DFT results

[PBEsol] Ni3Pd2PtCr4 in P4mm, #99 (remark: not the ground state; without LO-TO splitting): maximum zone-center phonon frequency (no LO-TO splitting) = 286 1/cm
[PBEsol] Ti4NiGaN2 in P-6m2, -1% uniaxial strain along [1-100]: average volume per atom = 12.1 Å³/atom
[HSE06] PtHfSr2O6 in Fm-3m, #225, at 10 GPa: lattice parameter a = 7.903 Å, crystal density = 8.678 g/cm^3, mean NN distance = 2.125 Å, shortest O–neighbor distance in the first coordination shell = 1.952 Å, maximum first-shell bond length around oxygen = 1.999 Å, volume strain ε_V = -4.599 %
[SevenNet-0 (machine-learned potential)] CsCl-type ZnO: average volume per atom = 9.7 Å³/atom [expt.: ZnO (P63mc): volume = 11.90 Å³/atom (293 K, diffraction)]
[PBEsol] Co2RuTa in P4/mmm, #123, +2.4% uniaxial strain along [100]: average volume per atom = 12.6 Å³/atom
[MACE-MPA-0 (machine-learned potential)] Co3PtN in P-4m2 (remark: not the ground state): heat of formation = -0.08 eV/atom
[GFN1-xTB (tight binding)] WSSe in Pm, #6 (remark: doubtful: it relaxed to a cell whose proportions differ from the given one's by over 8%): m_h* (harmonic average over directions) = 0.716 m_e
[LDA] Pt3Ni3Cd2 in Pmmm: DOS within ~0.2 eV of E_F = 1.063 states/eV per atom, spin polarization around the Fermi energy = -28.93 %, largest local magnetic moment (spin contribution) = 0.471 μB
[N12] NiCu2Ir in I4/mmm, #139: theoretical band-gap energy = 0.00 eV
[HSE06] AgAu in Pm-3m, #221: average volume per atom = 17.8 Å³/atom
[HSE06] PtZrSi3 in P2/m, #10, on the lattice of ZrNiSi3: DOS within ~0.2 eV of E_F = 0.176 states/eV per atom
[HSE06+D3] γ-glycine (C2H5NO2) in P31, #144 (remark: doubtful): electron effective mass m* = 2.15 m_e
[r2SCAN] alpha-WB in I41/amd, #141: bulk modulus K = 361 GPa [expt.: bulk modulus = 381 GPa (powder, radial X-ray diffraction in a diamond anvil cell to 36 GPa)]
[PBEsol+SOC] Ni3Co3WTa in Amm2, #38: DOS within ~0.2 eV of E_F = 0.535 states/eV per atom
[PET-OMat-S (machine-learned potential)] GdSb2 in P4/nmm: Γ-point frequency of the computational cell's topmost phonon branch = 128.6 1/cm
[HSE06] HfV2N2 in Immm: average volume per atom = 11.4 Å³/atom
[GW (G0W0@PBE)] Al6GaP4As3 in R3m, #160: theoretical band-gap energy = 1.97 eV
[r2SCAN] ordered Be2MgSe0.5Te2.5 in Cm, #8: average volume per atom = 25.1 Å³/atom
[r2SCAN] Pd2SbTe3 in P-3m1, #164: DOS within ~0.4 eV of E_F = 0.455 states/eV per atom, Voigt–Reuss–Hill shear modulus = 26.37 GPa, Hill Young's modulus E_H = 68.91 GPa, elastic stiffness c11 = 104.1 GPa, elastic stiffness c12 = 46.38 GPa, elastic stiffness c13 = 41.64 GPa
[r2SCAN] VCrO4 in Cmmm, #65: average volume per atom = 9.7 Å³/atom [expt.: VCrO4 (Cmcm): volume = 11.38 Å³/atom (diffraction)]
[TPSSh] ZnBiPTe in R-3m, #166, +1% biaxial strain in the (0001) plane: theoretical band-gap energy = 0.89 eV
[r2SCAN] RuIrMnTi in P42/mmc, #131: average volume per atom = 14.1 Å³/atom
[r2SCAN0] corundum-type Ta2Mg4O9, +1% biaxial strain in the (11-20) plane: theoretical band-gap energy = 7.03 eV
[PBEsol] CoIr3 in Imm2, #44, spins 120° spiral: magnetic moment = 0.00 μB per atom